Computed values

B20 CrGe (P213), -1.5% uniaxial strain along [111] by r²SCAN → density of electronic states g(E) within roughly 0.2 eV on either side of the Fermi level 0.538 states/eV per atom, near-E_F spin polarization -36.18 %, maximum site-projected spin moment 2.084 Bohr magnetons
SrMgO4 (C2) by HSE06+BSE → binding energy of the first direct exciton 2.303 eV, lowest optically allowed excitonic transition energy 4.736 eV, threshold energy for strong absorption (10 per micrometer) 4.624 eV, reflectivity at 589 nm 9.057 %, 589 nm refractive index 1.861
SnZnSe2, nanosheet, +2.4% biaxial strain in its plane by PBEsol+D3(BJ) (remark: doubtful) → electron affinity 4.25 eV
MnNi4Ge6 (I-42m) by vdW-DF-cx → density of electronic states g(E) within roughly 0.4 eV on either side of the Fermi level 0.498 states/eV per atom, near-E_F spin polarization -14.24 %, maximum site-projected spin moment 3.719 Bohr magnetons
Pt3SSe2Te3 (P3m1) by rev-vdW-DF2 → formation enthalpy -0.35 eV atom⁻¹
Mg2SeS (P-4m2), -2% uniaxial strain along [100] by r²SCAN → mean atomic volume 24.1 Å^3/atom
CaMgMo2N6 (P1), -2% biaxial strain in the (010) plane by PBEsol (remark: doubtful: it relaxed to a cell whose proportions differ from the given one's by over 8%) → direction-averaged hole mass m_h (harmonic mean) 0.966 m0, elastic strain energy 5.731 meV/atom, ⟨σ_∥⟩ (tension positive) -3.137 GPa
PbSiGe2 (Pmm2), -1.5% biaxial strain in the (001) plane by r²SCAN → density of electronic states g(E) within roughly 0.2 eV on either side of the Fermi level 0.078 states/eV per atom, elastic strain energy 3.950 meV/atom, ⟨σ_∥⟩ (tension positive) -1.620 GPa
CdZnSe2 (Pna2_1), on the lattice of CdZnS2 by PBE0 → calculated band gap E_g 3.05 eV [experiment: unstrained CdZnSe2 (alloy, F-43m): band gap 2.1 eV (experimental value quoted from Adachi's 2009 compilation)]
hexagonal ZrO, at 10 GPa by TPSS → density of electronic states g(E) within roughly 0.2 eV on either side of the Fermi level 0.034 states/eV per atom
La4AgZn2Al (C2) by PBEsol → mean atomic volume 25.8 Å^3/atom
SnGeSe4 (P-42c) by PBEsol → median photon energy hν for optical transitions 3.960 eV
Ti2Au2C (R-3m) by WC → density of electronic states g(E) within roughly 0.2 eV on either side of the Fermi level 0.461 states/eV per atom
Nb3MoRu2 (P4/mmm), +1.5% uniaxial strain along [001], other dimensions held by revTPSS (remark: doubtful: the k-mesh, or the interpolation on it, may be too coarse) → density of electronic states g(E) within roughly 0.2 eV on either side of the Fermi level 0.786 states/eV per atom
Cs2PtCl4IBr (I4mm) by MACE-MPA-0 (machine-learned potential) → bulk modulus K 8 GPa
CoAg6Al (P4/mmm) by SOGGA (remark: doubtful: it includes the strain energy of another functional's geometry) → formation enthalpy 0.12 eV atom⁻¹
Nb2Sn3SSe9 (P3m1), +4.5% biaxial strain in the (0001) plane, other dimensions held by r2SCAN+rVV10 → avg. NN distance r_NN 2.696 Å, minimum distance from Nb to its nearest neighbors 2.679 Å, longest Nb–X distance (X = first-shell neighbor) 2.681 Å
Sr3V2O8 (C2), +1.6% biaxial strain in the (001) plane by HSE06+BSE → binding energy of the first direct exciton 1.965 eV, lowest optically allowed excitonic transition energy 3.821 eV, n_BSE(589 nm) 1.990
Ir3RuO8 (Immm), +2% uniaxial strain along [100] by r²SCAN (remark: doubtful) → elastic strain energy 6.800 meV/atom
TaMoNi12Ga2 (I4/mmm) by WC → density of electronic states g(E) within roughly 0.4 eV on either side of the Fermi level 0.593 states/eV per atom
Ta3Cr2 (I4/mmm), +1.2% biaxial strain in the (001) plane by BEEF-vdW → mean atomic volume 15.8 Å^3/atom
Na2Ga2SeTe3 (Fmm2) by LDA (remark: doubtful: the gap is so narrow that the bands may be inverted) → effective mass of electrons 0.22 m0
Hf2IrSi2 (P4/mbm), +1.5% shear strain between [100] and [001] by LDA → calculated band gap E_g 0.00 eV
GeAs2Te4 (R-3m), -0.5% biaxial strain in the (0001) plane by r2SCAN+rVV10 → elastic strain energy 0.442 meV/atom, ⟨σ_∥⟩ (tension positive) -0.526 GPa
CsCrSb2S7 (C2) by SevenNet-l3i5 (machine-learned potential) (remark: without LO-TO splitting) → highest-frequency Γ mode without LO–TO splitting 378 cm-1
TlCu3Se2 (C2/m), +3% biaxial strain in the (001) plane by r2SCAN+SOC → mean atomic volume 20.1 Å^3/atom
rhombohedral BiAlO3 (R3c), +2.4% uniaxial strain along [11-20] by HSE06 → mean atomic volume 11.2 Å^3/atom
zinc-blende HgS by HSE06 → formation enthalpy -0.21 eV atom⁻¹ [experiment: formation enthalpy -46.7 kJ/mol, or -0.242 eV/atom (298.15 K, critically selected value)]
AmOBr, nanosheet, +2.25% biaxial strain in its plane by PBEsol → total magnetic moment per atom 2.00 Bohr magnetons per atom
MgHg2Te3 (P-3m1) by PBEsol+D3(BJ) → density of electronic states g(E) within roughly 0.2 eV on either side of the Fermi level 0.536 states/eV per atom
La2PbSnO6 (R3) by PBEsol → mean atomic volume 16.0 Å^3/atom
TiPtSe4 (P-3m1), on the lattice of TiPtS4 by PBEsol+DMFT → highest long-lived on-site d-electron moment in the paramagnetic (PM) phase 0.086 Bohr magnetons, max. d-shell μ_inst 1.496 Bohr magnetons, m*/m_band 1.081